DFT results

Q: What does HSE06@PBE give for a (0 0 1) slab of monoclinic hafnium oxide [P21/c] (film thickness 7.8 Å)?
A: The calculated band gap is 6.10 eV.
When bulk HfO2 (monoclinic, P21/c) is measured, the band gap is 6.0 eV (approximate).

Task: estimate the GGA-PBEsol result for the (010) surface of AgInSn [Cm] (4.3 Å film).
Answer: calculated band gap 0.00 eV

Task: estimate the HSE result for spinel MgRh2O4 [Fd-3m].
Answer: calculated band gap 3.16 eV

Q: What does r²SCAN give for a nanosheet of PbSnO2 [P21/m] (thickness 1 layer)?
A: The calculated band gap is 2.93 eV.

Task: estimate the DFT-LDA result for a nanosheet of molybdomenite (lead selenite) (thickness 1 layer).
Answer: calculated band gap 3.44 eV
Experiment gives bulk PbSeO3 (P21/m) a band gap of 3.17 eV.

Task: estimate the DFT-LDA result for a (0001) slab of 4H-silver [P63/mmc] (film thickness 11.7 Å).
Answer: calculated band gap 0.00 eV
Experimentally, bulk Ag (Fm-3m) has a band gap of 0 eV (a metal, no gap).

Q: What does PBEsol+D3 give for akimotoite (MgSiO3) [R-3]?
A: The calculated band gap is 6.04 eV.
Measurements on MgSiO3 (enstatite, Pbca) find a band gap of 8.8 eV (300 K, normal-incidence specular reflectance).

Q: What does GGA-PBEsol give for Hf3VO8 [C2/m]?
A: The calculated band gap is 0.00 eV.

Task: estimate the GGA-PBE result for Mg6CdIn [P4/mmm].
Answer: calculated band gap 0.00 eV

Q: What does r²SCAN give for a film, in (110) orientation, of radium (Ra) (~11 Å thick, outermost Ra replaced by Ba)?
A: The calculated band gap is 0.00 eV.

Q: What does HSE06@PBE give for CdSnI3Br [Cm]?
A: The calculated band gap is 2.34 eV.

Task: estimate the HSE06+D3(BJ)-ATM result for KNaSb2O6 [R3].
Answer: calculated band gap 4.44 eV

Task: estimate the r²SCAN+D3(BJ) result for a (0 1 0) slab of In2AlP3 [Imm2] (film thickness 18.2 Å).
Answer: calculated band gap 1.53 eV

Task: estimate the HSE06@PBE result for ZnCdS2 [P-4m2].
Answer: calculated band gap 2.52 eV

Task: estimate the r²SCAN+rVV10 result for the (10-10) surface of wurtzite CdTe [P63mc] (8.1 Å film).
Answer: calculated band gap 1.72 eV
As measured, CdTe (P63mc) has a band gap of 1.47 eV (film, UV-Vis absorption).

Task: estimate the AM05 result for a (0 0 1) slab of B1 cadmium oxide (film thickness 21.5 Å).
Answer: calculated band gap 0.00 eV
Experimentally, bulk CdO (Fm-3m) has a band gap of 0.8 eV.

Q: What does PBE+D3(BJ) give for a nanosheet of BiSbSe3 [R3m] (thickness of 2 layers)?
A: The calculated band gap is 0.37 eV.

Q: What does GGA-PBEsol give for Ca2ScVO6 [I4/m]?
A: The calculated band gap is 1.60 eV.

Task: estimate the DFT-LDA result for a nanosheet of MnNiTe2 [R3m] (thickness 1 layer).
Answer: calculated band gap 0.00 eV

Task: estimate the rev-vdW-DF2 result for TiSnO4 [Cmmm].
Answer: calculated band gap 1.61 eV

Task: estimate the GGA-PBE result for a (11-20) slab of Zr2CSn MAX phase (film thickness 6.8 Å).
Answer: calculated band gap 0.00 eV

Q: What does PBE0@PBE give for the (11-20) surface of Ga2PAs [P3m1] (3.9 Å film)?
A: The calculated band gap is 3.30 eV.
Experiment gives bulk Ga2PAs (alloy, F-43m) a band gap of 2.0 eV (300 K).

Q: What does r²SCAN+rVV10 give for a film, in (0001) orientation, of Ag2In3 (with a thickness of about 12 Å)?
A: The calculated band gap is 0.00 eV.

Q: What does HSE give for the (100) surface of LaCuOSe [P4/nmm] (8.0 Å film)?
A: The calculated band gap is 2.35 eV.
When bulk LaCuOSe (tetragonal, P4/nmm) is measured, the band gap is 2.82 eV (direct).